DFT results

Within HSE06, ordered Sn₀.₃₇₅Si₀.₆₂₅ in Cmm2, No. 35 (-2% uniaxial strain parallel to [100]) is found to have a calculated smallest direct gap of 0.204 eV. alpha-GeSe in Pnma was studied in GW (G0W0@PBE), where its calculated smallest direct gap equals 1.196 eV. Experiment gives it a smallest direct gap of 1.15 eV (single crystal, room-temperature absorption). AlBGa₂N₄ in Cm, No. 8 was studied in PET-OMAD-S (machine-learned potential) (remark: without LO-TO splitting), where its highest phonon wavenumber at q = 0 (without LO–TO splitting) equals 814 cm⁻¹. Within PBEsol, iron (Fe) in I4/mmm, No. 139 is found to have a DOS within ~0.4 eV of EF of 1.329 states/eV per atom and a highest spin magnetic moment among all atomic sites of 1.251 μ_B. Measurements on Fe (γ (fcc), Fm-3m) find an ordered moment of 0.7 μB (for Fe, approximate, metastable γ-Fe at low temperature).